Calculated properties

| Formula | Space group | Case | experiment | Functional | Remark | Result |
|---|---|---|---|---|---|---|
| LaC2 | Fmmm, orthorhombic | - | LaC2 (I4/mmm): volume = 16.95 Å³/atom (diffraction) | hybrid DFT (HSE06) | - | volume 17 Å³ per atom |
| MoLa6O12 | R-3, rhombohedral | - | - | DFT (LDA) | doubtful: it includes the strain energy of another functional's geometry | formation energy -3.6 eV per atom |
| BaCaIn2Al2Te8 | P422 | -1% biaxial strain in the (001) plane | - | DFT (r2SCAN) | - | lattice constant a 8.366 Å; lattice constant c 7.075 Å; density 4.969 g/cm³; mean distance to the nearest neighbour 2.792 Å; shortest distance from In to its first shell of neighbours 2.815 Å; longest distance from In to its first shell of neighbours 2.815 Å |
| Co5Ti | Cmmm, orthorhombic | keeping the TiIr5 lattice | - | LDA (VWN) | doubtful | density of states within about 0.2 eV of the Fermi level 1.300 states/eV per atom; spin polarisation near the Fermi level -66.73 %; largest spin moment on one atom 1.661 μB |
| Cd2CaCs2Te4 | C2/m, monoclinic | - | - | DFT-PBEsol | - | static dielectric constant 11 |
| Sn2PtFeNb2 | I-42d, tetragonal | -3% biaxial strain parallel to (100) | - | DFT-PBEsol | - | volume 18 Å³ per atom |
| Os3V2 | I4/mmm, tetragonal | - | - | DFT (r2SCAN) | - | lowest optical phonon at the zone centre (negative if imaginary) 65.16 cm⁻¹ |
| Pt4Mo | I4/m, tetragonal | -0.5% biaxial strain parallel to (001) | - | DFT-PBEsol | - | lowest optical phonon at the zone centre (negative if imaginary) 120.7 cm⁻¹ |
| 10H-ZnS | P63mc | -2.4% biaxial strain in the (0001) plane, other dimensions held | unstrained ZnS (β, F-43m): band gap = 3.54 eV (300 K) | DFT-PBEsol | - | theoretical smallest direct gap 2.240 eV |
| BiSb3P4Te4 | P1, triclinic | - | - | r2SCAN+D4 | - | theoretical smallest direct gap 0.677 eV |
| D022 TaAl3 | I4/mmm | +2% biaxial strain in the (001) plane, other dimensions held | - | EAM (force field) | - | energy relative to the unstrained cell 10.24 meV/atom; mean in-plane stress, positive in tension 4.446 GPa |
| Ge2N2O | Cmc2_1, orthorhombic | - | - | DFT (r2SCAN) | - | formation energy -0.7 eV per atom |